With PET-OMat-S (machine-learned potential), we obtain for BaPb2S3 (space group #164) a formation energy from the elements of -1.05 eV per atom. Calculations on InAlPBi (space group R3m) with MACE-MPA-0 (machine-learned potential) yield a lowest q = 0 optical phonon frequency ν_opt (minus sign if imaginary) of 47.79 cm-1. Calculations on Ti2N2ClBr (space group Pmm2) with DFT (LDA) yield a lowest q = 0 optical phonon frequency ν_opt (minus sign if imaginary) of 81.15 cm-1. Calculations on Co3Sn2S2 (space group R-3m) (-0.5% biaxial strain in the (0001) plane) with DFT (PBE) yield a unit cell dimension a of 5.361 Å, a cell parameter along the c axis of 13.21 Å, a mass per unit volume of 7.249 g/cm3, an average nearest-neighbor distance ⟨dNN⟩ of 2.314 Å, a distance from tin to the closest atom in its first coordination shell of 2.681 Å and a longest Sn bond length in the first coordination shell of 2.888 Å. Measurements on unstrained Co3Sn2S2 (rhombohedral, R-3m) find a = 5.37 Å and a density of 7.25 g/cm³ (298 K, calculated from X-ray cell). Calculations on ordered GaP0.5As0.5 (space group #156) (-2% biaxial strain in the (10-10) plane) with PET-OMat-S (machine-learned potential) yield a strain energy per atom of 8.310 meV/atom and a mean in-plane stress (negative in compression) of -3.050 GPa. With HSE06@PBE, we obtain for MgZn2Te3 (space group #156) (+1.6% biaxial strain in the (11-20) plane, other dimensions held) a calculated band gap of 1.93 eV. With PET-OMat-S (machine-learned potential), we obtain for TaRu2Al (space group #123) (+3.6% shear strain between [100] and [001]) (remark: without LO-TO splitting) a highest phonon wavenumber at q = 0 (without LO–TO splitting) of 355 cm-1. With PET-OMat-S (machine-learned potential), we obtain for InCo (space group #221) an arithmetic mean of the Voigt and Reuss shear moduli of 45.34 GPa, a Young's modulus (Voigt–Reuss–Hill average) of 120.9 GPa, a c11 of 151.0 GPa, a c12 of 106.4 GPa, a c44 of 72.58 GPa and a polycrystalline Poisson's ratio ν (Hill average) of 0.334. Calculations on a nanosheet of InSbSTe2 with DFT (LDA) (remark: doubtful) yield an IP of 6.08 eV. Calculations on PbGeO2 (space group P4/nmm) with hybrid DFT (HSE06) yield a calculated direct band gap of 2.451 eV. Calculations on InGaAlN3 (space group #156) with PET-MAD-S 1.6+D3(BJ) (machine-learned potential) yield an average volume per atom of 12.3 Å^3/atom. With DFT (PBE), we obtain for SnBi2S2Te2 (space group I-4m2) a mass per unit volume of 6.656 g/cm3, an average nearest-neighbor distance ⟨dNN⟩ of 2.939 Å, a unit cell dimension a of 6.136 Å, a cell parameter along the c axis of 11.34 Å and a mean distance between the bismuth site and the 6 closest atoms of 3.050 Å. With DFT (PBE), we obtain for MgCd2S2Se (space group #156) (on the lattice of MgZn2S2Se) an average nearest-neighbor distance ⟨dNN⟩ of 2.399 Å and a mean distance between the cadmium site and the 4 closest atoms of 2.451 Å. Calculations on NaLiTa2O6 (space group #146) (-1.5% uniaxial strain along [0001]) with DFT (PBE) yield an average volume per atom of 11.6 Å^3/atom. Calculations on C15 HfW2 with DFT (PBEsol) yield an average volume per atom of 17.9 Å^3/atom. In the lab, it shows a volume of 18.08 Å³/atom (diffraction). Calculations on LuYSc2O6 (space group #123) with DFT (PBEsol) yield an average volume per atom of 12.4 Å^3/atom.